MACE-MPA-0 (machine-learned potential) run on Ir2Sb (Fm-3m) finished: lowest optical phonon at the zone centre (negative if imaginary) = 140.0 cm⁻¹
DFT (PBE) run on R-phase BiFeO₃, under 6 GPa finished: lattice constant a = 5.566 Å, lattice constant c = 13.59 Å, density = 8.548 g/cm³, mean distance to the nearest neighbour = 2.026 Å, shortest distance from Fe to its first shell of neighbours = 1.953 Å, longest distance from Fe to its first shell of neighbours = 2.105 Å; vs experimental value: BiFeO3 (R3c) at ambient pressure: density = 8.39 g/cm³ (polycrystal, X-ray); BiFeO3 (rhombohedrally distorted perovskite R3c) at ambient pressure: a = 5.58, c = 13.9 Å
MACE-MPA-0+D3(BJ) (machine-learned potential) run on HgAl₂SiO₆ (P3̄m1, No. 164) finished: elastic constant C11 = 256.8 GPa, elastic constant C12 = 144.5 GPa, elastic constant C13 = 61.32 GPa, elastic constant C33 = 101.3 GPa, elastic constant C44 = -20.30 GPa
PET-MAD-S 1.6 (machine-learned potential) run on Ti2WMoAl12 (I4/mmm) finished: shear modulus (Hill average) = 88.93 GPa, Young's modulus (Hill average) = 212.4 GPa, elastic constant C11 = 292.1 GPa, elastic constant C12 = 25.07 GPa, elastic constant C13 = 37.74 GPa, elastic constant C33 = 256.7 GPa
DFT (PBE) run on PtNi3 (Cmmm), +1.5% shear strain between [010] and [100] finished: net magnetic moment = 0.57 μB/atom; vs experimental value: unstrained Ni0.75Pt0.25 (alloy): saturation moment per atom = 0.44 μB
DFT (r2SCAN) run on Hf₂V₂CN₃ (C2/m, No. 12), +3% biaxial strain parallel to (100), zero out-of-plane strain finished: mean distance to the nearest neighbour = 2.107 Å, shortest distance from V to its first shell of neighbours = 2.030 Å, longest distance from V to its first shell of neighbours = 2.419 Å
DFT (PBEsol) run on PtPd3Ge2Si2 (Amm2) (remark: doubtful: it includes the strain energy of another functional's geometry) finished: formation energy = -0.51 eV/atom
LDA (VWN) run on Cd₂BeS₃ (P3m1, No. 156) finished: computed smallest direct gap = 1.383 eV
DFT (PBE) run on VNbC2 (R-3m) finished: lattice constant a = 3.075 Å, lattice constant c = 14.89 Å, density = 6.859 g/cm³, mean distance to the nearest neighbour = 2.146 Å
hybrid DFT (HSE06) run on normal spinel Mg₂SnO₄ finished: computed smallest direct gap = 3.534 eV
DFT (PBE) run on TaNbP₂ (Imm2, No. 44), (001) biaxial strain, ε = -1% finished: longest distance from Ta to its first shell of neighbours = 2.532 Å, strain normal to the (001) plane = 0.969 %
HSE06@PBE run on Al₄B₃P₇ (Cm, No. 8), (001) biaxial strain, ε = -0.5% finished: computed band gap = 1.52 eV
DFT (PBE) run on ZrSi2N4 (I-42d) finished: formation energy = -1.08 eV/atom
PET-MAD-S 1.6+D3(BJ) (machine-learned potential) run on tetragonal LaOBiS₂, +0.75% [110] uniaxial strain finished: lowest optical phonon at the zone centre (negative if imaginary) = -27.47 cm⁻¹
DFT (PBE) run on 4H-SiC (P6₃mc, No. 186) finished: hole mass (harmonic mean over directions) = 0.615 m_e; vs experimental value: hole mass = 1 m_e (4H, 300 K)
HSE06@PBE run on GaTe, sheet, -2% biaxial strain in its plane finished: ionization energy = 5.66 eV
DFT (PBEsol) run on HfPtSi (Pnma, No. 62), (001) biaxial strain, ε = +3.6% finished: longest distance from Hf to its first shell of neighbours = 3.532 Å, strain normal to the (001) plane = -2.380 %
SCAN run on Mg₃ZnO₄ (Pm3̄m, No. 221), (001) biaxial strain, ε = +1.6% finished: energy relative to the unstrained cell = 4.532 meV/atom, mean in-plane stress, positive in tension = 5.179 GPa
DFT (PBEsol) run on AgCu₂Sn (Pmn2₁, No. 31), (001) biaxial strain, ε = -0.5% finished: longest distance from Cu to its first shell of neighbours = 3.051 Å, strain normal to the (001) plane = 0.558 %
r2SCAN+D3(BJ) run on trigonal Te (P3₁21, No. 152), +1.5% [11̄00] uniaxial strain finished: energy relative to the unstrained cell = 0.218 meV/atom, uniaxial stress, positive in tension = 0.273 GPa
MS2 run on BN (F-43m) finished: computed smallest direct gap = 9.832 eV; vs experimental value: BN (hexagonal (layered), P63/mmc): smallest direct gap = 6.42 eV (film, 300 K, photocurrent excitation spectroscopy)
DFT (PBE) run on Y2OSe2, sheet finished: mean in-plane Young's modulus of the sheet = 186.6 N/m
DFT (PBEsol) run on GaAl3N4 (Cm), +2.4% biaxial strain in the (001) plane, other dimensions held finished: mean distance to the nearest neighbour = 1.923 Å, shortest distance from Al to its first shell of neighbours = 1.914 Å, longest distance from Al to its first shell of neighbours = 1.943 Å
PBE+U run on AuCoO₃ (Cmcm, No. 63) finished: computed gap between filled and empty bands at the mesh's k-points, which can be wider than the band gap (0 if under 0.1 eV) = 0.00 eV
DFT-LDA run on Mn₃Co₃S₈ (R3̄m, No. 166) finished: computed band gap = 0.00 eV
DFT (PBEsol) run on Sn₂SSe₃, 2D sheet, at the lattice parameters of Mo₂SSe₃ finished: mean distance to the nearest neighbour = 2.594 Å, height between the outermost atoms = 6.412 Å, mean distance from the Sn site to its 6 nearest neighbours = 2.680 Å
LAK run on AuSn₈Sb (C222, No. 21), under 8 GPa finished: density of states within about 0.2 eV of the Fermi level = 0.472 states/eV per atom
DFT (PBE) run on wurtzite ZnO (P6₃mc, No. 186), +1% [0001] uniaxial strain finished: lowest optical phonon at the zone centre (negative if imaginary) = 92.66 cm⁻¹
AM05 run on α-CsCl (Pm-3m), +1.5% biaxial strain in the (001) plane, other dimensions held finished: energy relative to the unstrained cell = 2.180 meV/atom, mean in-plane stress, positive in tension = 0.619 GPa
MS2 run on HfZrSe2Te2, sheet, +3% biaxial strain in its plane (remark: doubtful: the gap is so narrow that the bands may be crossed or inverted) finished: computed smallest direct gap = 0.152 eV
DFT (r2SCAN) run on MnBi₂S₄, 2D sheet finished: electron affinity = 4.48 eV
SevenNet-0 (machine-learned potential) run on Cs₄TiGeCl₁₂ (R3̄m, No. 166) (remark: without LO-TO splitting) finished: highest zone-center phonon frequency = 329 cm-1